First-principles data

crystal & space group & case & method & remark & result & lab value \\
\hline
Al3PAs2 & I-4m2 & +2.25% uniaxial strain along [100] & DFT (LDA) & - & lattice constant c 16.51 Å; density 3.309 g/cm³; mean distance to the nearest neighbour 2.410 Å; shortest distance from Al to its first shell of neighbours 2.378 Å; longest distance from Al to its first shell of neighbours 2.450 Å; mean transverse strain -0.605 % & - \\
sudburyite (PdSb) & P63/mmc & +1.5% biaxial strain in the (10-10) plane & DFT (PBE) & - & lattice constant c 5.776 Å; density 8.888 g/cm³; mean distance to the nearest neighbour 2.780 Å; shortest distance from Sb to its first shell of neighbours 2.780 Å; longest distance from Sb to its first shell of neighbours 2.791 Å; strain normal to the (10-10) plane -1.895 % & unstrained PdSb (B8_1 (NiAs type), P63/mmc): a = 4.078, c = 5.592 Å; unstrained PdSb (sudburyite, P63/mmc): density = 9.41 g/cm³ (X-ray density) \\
HfNbO4 & I41/amd & (100)-plane biaxial strain: -0.75% & DFT (PBE) & - & lattice constant c 10.03 Å; density 8.804 g/cm³; mean distance to the nearest neighbour 2.169 Å; shortest distance from Hf to its first shell of neighbours 2.180 Å; longest distance from Hf to its first shell of neighbours 2.182 Å; strain normal to the (100) plane 0.453 % & - \\
L10 PdZn & P4/mmm & -2% uniaxial strain along [100] & DFT (PBEsol) & - & lattice constant c 3.394 Å; density 10.45 g/cm³; mean distance to the nearest neighbour 2.627 Å; shortest distance from Pd to its first shell of neighbours 2.627 Å; longest distance from Pd to its first shell of neighbours 2.864 Å; mean transverse strain 0.719 % & unstrained PdZn (P4/mmm): a = 2.899, c = 3.346 Å (diffraction) \\
ordered Cd0.5Zn0.5Te & P-4m2 & [100] axis strained uniaxially by -1% & DFT (PBEsol) & - & lattice constant c 6.359 Å; density 5.828 g/cm³; mean distance to the nearest neighbour 2.680 Å; shortest distance from Cd to its first shell of neighbours 2.792 Å; longest distance from Cd to its first shell of neighbours 2.794 Å; mean transverse strain 0.311 % & - \\
Pb2ZrTiO6 & P4mm & +2% uniaxial strain along [100] & DFT (PBE) & - & lattice constant c 8.645 Å; density 7.616 g/cm³; mean distance to the nearest neighbour 2.077 Å; shortest distance from Zr to its first shell of neighbours 1.959 Å; longest distance from Zr to its first shell of neighbours 2.095 Å; mean transverse strain -1.356 % & - \\
HfTi2Nb2N5 & R-3m & +2.4% uniaxial strain along [11-20] & DFT (PBEsol) & - & lattice constant c 37.34 Å; density 8.534 g/cm³; mean distance to the nearest neighbour 2.144 Å; shortest distance from Hf to its first shell of neighbours 2.200 Å; longest distance from Hf to its first shell of neighbours 2.217 Å; mean transverse strain -0.665 % & - \\
Yb2SO & P4/mmm & -1% biaxial strain in the (001) plane & DFT (PBE) & - & lattice constant c 5.286 Å; density 9.202 g/cm³; longest distance from O to its first shell of neighbours 2.643 Å; strain normal to the (001) plane 0.247 % & - \\
calomel (HgCl) & - & - & r2SCAN+D3(BJ) & - & lattice constant c 11.04 Å; density 7.193 g/cm³; mean distance to the nearest neighbour 2.458 Å; shortest distance from Hg to its first shell of neighbours 2.458 Å; longest distance from Hg to its first shell of neighbours 2.570 Å & a = 4.459, c = 11 Å (tetragonal), density = 7.166 g/cm³ (calomel, 299 K, X-ray diffraction) \\
ordered Hf0.75Zr0.25O2 & P-4m2 & (100)-plane biaxial strain: -0.5% & DFT (PBE) & - & lattice constant c 10.45 Å; density 9.227 g/cm³; mean distance to the nearest neighbour 2.075 Å; shortest distance from O to its first shell of neighbours 2.070 Å; longest distance from O to its first shell of neighbours 2.084 Å; strain normal to the (100) plane 0.400 % & - \\
Ti3Mo3Co7 & R3m & (11-20)-plane biaxial strain: +0.75% & DFT (PBEsol) & - & lattice constant c 25.22 Å; density 8.698 g/cm³; mean distance to the nearest neighbour 2.443 Å; shortest distance from Co to its first shell of neighbours 2.336 Å; longest distance from Co to its first shell of neighbours 2.855 Å; strain normal to the (11-20) plane -0.533 % & - \\
MoP & P-6m2 & +2.4% uniaxial strain along [11-20] & DFT (PBE) & - & lattice constant c 3.178 Å; density 7.164 g/cm³; mean distance to the nearest neighbour 2.458 Å; shortest distance from P to its first shell of neighbours 2.458 Å; longest distance from P to its first shell of neighbours 2.473 Å; mean transverse strain -0.582 % & unstrained MoP (WC type, hexagonal, P-6m2): a = 3.23, c = 3.207 Å; unstrained MoP (hexagonal, P-6m2): density = 7.34 g/cm³ (298 K) \\
La2PtTiO6 & P4/mmm & external pressure of 6 GPa & DFT (PBEsol) & doubtful & lattice constant c 7.571 Å & - \\
Al6PAs3Sb2 & P3m1 & (10-10)-plane biaxial strain: +0.8% & DFT (PBE) & - & lattice constant c 20.60 Å; density 3.595 g/cm³; mean distance to the nearest neighbour 2.507 Å; shortest distance from Al to its first shell of neighbours 2.407 Å; longest distance from Al to its first shell of neighbours 2.707 Å; strain normal to the (10-10) plane -0.482 % & - \\
ScAlO3 & R32 & (10-10)-plane biaxial strain: +0.75% & DFT (PBE) & - & lattice constant c 13.78 Å; density 3.844 g/cm³; mean distance to the nearest neighbour 1.970 Å; shortest distance from Sc to its first shell of neighbours 2.026 Å; longest distance from Sc to its first shell of neighbours 2.232 Å; strain normal to the (10-10) plane -0.549 % & unstrained ScAlO3 (perovskite, Pnma): density = 4.28 g/cm³ \\
InAlO3 & R3c & (10-10)-plane biaxial strain: +1% & DFT (PBE) & - & lattice constant c 13.65 Å; density 5.897 g/cm³; mean distance to the nearest neighbour 1.955 Å; shortest distance from O to its first shell of neighbours 1.907 Å; longest distance from O to its first shell of neighbours 2.309 Å; strain normal to the (10-10) plane -0.639 % & - \\